We ran HSE06 hybrid DFT on Cr₅Cs₁₂O₁₆F₇ in R3 and found that its calculated bandgap is 4.41 eV. When SnHf₄B₄S in P6̄m2 is calculated with DFT (PBE), the calculated bandgap is 0.00 eV. When NaI (rock salt, Fm-3m) is measured, the band gap is 5.9 eV (mostly low-temperature values). When sodium iodide (NaI) in P6₃mc is calculated with DFT (PBE), the calculated bandgap is 3.70 eV. We ran an optimally tuned hybrid with spin-orbit coupling on SnHf₂O₆ in Pca2₁ and found that its calculated bandgap is 5.49 eV. We ran HSE06 hybrid DFT on AcSrNI₂ in C2/m and found that its calculated bandgap is 2.89 eV. When Au₂NaKO₄ in Amm2 is calculated with r2SCAN+rVV10, the calculated bandgap is 1.20 eV. When RbAu2PS4 in I222 is calculated with r2SCAN meta-GGA, the calculated bandgap is 1.99 eV. When AuTlTe₂ in P2/m is calculated with HSE06 hybrid DFT, the calculated bandgap is 0.00 eV. We ran HSE06 hybrid DFT on HfCuTlTe₃ in Cmcm and found that its calculated bandgap is 0.48 eV. When NiVF6 in R-3 is calculated with HSE06 hybrid DFT, the calculated bandgap is 3.31 eV. We ran HSE06 hybrid DFT on NbLi₄O₂F₃ in P6₃/mmc and found that its calculated bandgap is 2.78 eV. When Ta₃Hf₄In₃O₂₀ in P1̄ is calculated with r2SCANh, the calculated bandgap is 5.19 eV. We ran r2SCAN meta-GGA on Pb₃TlMg₃Tm in P6₃/mmc (remark: 4f levels left out) and found that its calculated bandgap is 0.00 eV. We ran HSE06 hybrid DFT on magnesium dicarbide (MgC₂) in P4₂/mnm and found that its calculated bandgap is 3.79 eV. We ran HSE06 hybrid DFT on ScY₃O₆ in R3̄ and found that its calculated bandgap is 6.22 eV. In experiments on SnBr2 (Pnma), the band gap is 3.4 eV (powder, 300 K, diffuse reflectance). We ran HSE06 hybrid DFT on SnBr2 in P4322 and found that its calculated bandgap is 1.73 eV. We ran HSE06 hybrid DFT on Cs2O2 in Cmce and found that its calculated bandgap is 3.26 eV. When ZnPbCs₂F₆ in Fm3̄m is calculated with HSE06 with spin-orbit coupling, the calculated bandgap is 5.03 eV. We ran r2SCAN+rVV10 on VS₂Br₂ in P1̄ and found that its calculated bandgap is 1.44 eV. We ran HSE06 hybrid DFT on cubic Sr2Si in Fm-3m and found that its calculated bandgap is 0.77 eV. We ran r2SCAN meta-GGA on Nb₂CBi in P3̄m1 and found that its calculated bandgap is 0.00 eV. We ran r2SCAN0 on disodium metasilicate (Na₂SiO₃) in Cmc2₁ and found that its calculated bandgap is 6.91 eV. When Pb₄Pd₃Na₂ in P6/mmm is calculated with r2SCAN meta-GGA, the calculated bandgap is 0.00 eV. When Si₄As₂S₁₁ in Amm2 is calculated with r2SCAN meta-GGA, the calculated bandgap is 2.37 eV.